Crystal	Space group	Case	measured	Method	Remark	Result
Ca7Zr8Sb(BO3)16(010) surface	No. 2	-	-	r2SCAN	-	surface energy γ 0.9 J/m^2
Ca7Cu16MgS16	No. 164	-	-	r²SCANh	-	ρ_calc 4.49 g cm⁻³; ΔE vs. competing phases 10 meV per atom
SrLaInO4	Pca21	(100) surface	-	r2SCAN	-	ionization potential (IP) 4.4 eV
C2SO4F4	No. 14	-	-	DD-RSH-CAM	-	theoretical DD-RSH-CAM direct–fundamental gap difference Eg,dir − Eg 0.03 eV
Rb2W(O2)4	No. 14	-	-	r²SCAN+rVV10	or more	effective electron mass mn* in the direction of largest mass 50 m_0
YIrCu	Imma	(001) surface	-	r²SCAN+rVV10	-	surface energy γ 1.8 J/m^2
AcAu4Zn6(21-30) surface	No. 187	-	-	r2SCAN	-	surface energy γ 1.1 J/m^2
Sr23Zr4GeO32	Cm	-	-	a learned potential, on a structure that the potential relaxed and DFT didn't	-	volume of the MLFF-optimized structure without DFT optimization 17.20 A^3/atom; MLIP formation energy (MLIP-relaxed structure, no DFT relaxation) -3.185 eV per atom; ML-potential decomposition energy (negative if stable, structure relaxed by the potential and not by DFT) 56 meV per atom
CaZn2N2	No. 164	-	band gap = 1.9 eV (crystalline CaZn2N2, powder, 300 K, optical absorption)	HSE06	-	theoretical minimum vertical gap between the valence and conduction bands 1.87 eV; ρ_calc 5.36 g cm⁻³; ΔE vs. competing phases -51 meV per atom
orthorhombic CaZrO3(010) surface	-	-	-	band alignment in G0W0 (on r²SCAN's bands)	from the mean of two faces 1.3 eV apart; about 1.2 eV more on a face of like energy	G0W0 ionization potential 6.85 eV; G0W0 electron affinity 0.54 eV; hole barrier height Φh from rutile-phase TiO2 (G0W0) -1.33 eV; G₀W₀ limiting barrier height for carriers from rutile TiO2 -1.33 eV
HfTaFe4	No. 164	-	-	r2SCAN	-	bulk modulus B0 169 GPa
Hf2Zr2C3	No. 12	-	-	r2SCAN	-	volume per atom 15 A^3/atom
K2ZnSiO4	No. 29	-	-	HSE06	-	theoretical minimum vertical gap between the valence and conduction bands 5.52 eV
Bi8Te3(01-18) surface	No. 166	-	-	r2SCAN	-	surface energy γ 0.4 J/m^2
Mn7As10O18Br8	No. 2	-	-	r²SCAN+U+rVV10	-	interlayer sliding barrier 5.31 meV/Å^2
CuCdAuSiSe2S2	No. 4	-	-	HSE06	-	theoretical band gap Eg 2.4 eV
V3WAl2C2	P63/mmc	-	-	r2SCAN	-	ρ_calc 7.06 g cm⁻³; ΔE vs. competing phases 33 meV per atom; crystal binding energy relative to isolated atoms 6.02 eV per atom; density of states at the Fermi level 0.45 per eV per atom
La8RuV7O32	P1	(100) surface	-	r2SCAN	may be polar	surface energy γ 0.6 J/m^2
LaPd4Si2(211) surface	No. 136	slab: large	-	learned potential, on a structure that it relaxed and DFT didn't	-	MLIP adsorption energy of O (MLIP-relaxed structure, no DFT relaxation) -1.58 eV
CuGa7Si8O28	No. 1	-	-	r2SCAN	-	magnetic moment per atom 0.0 μB per atom
Ag6CdCl8	Fm-3m	-	-	r²SCAN+rVV10	-	magnetic moment per atom 0.0 μB per atom
ScNi	No. 221	no spin	ScNi (Pm-3m): formation enthalpy = -89.3 kJ/mol (give or take 0.024, by direct synthesis calorimetry)	r2SCAN	-	formation energy per atom -0.5 eV per atom
CoScTe	No. 216	-	-	r²SCAN+rVV10	-	shear modulus 76 GPa; E-modulus 190 GPa
Ni7Si3	C2/m	-	-	r2SCAN	-	ρ_calc 7.76 g cm⁻³; ΔE vs. competing phases 32 meV per atom; crystal binding energy relative to isolated atoms 5.12 eV per atom; density of states at the Fermi level 0.52 per eV per atom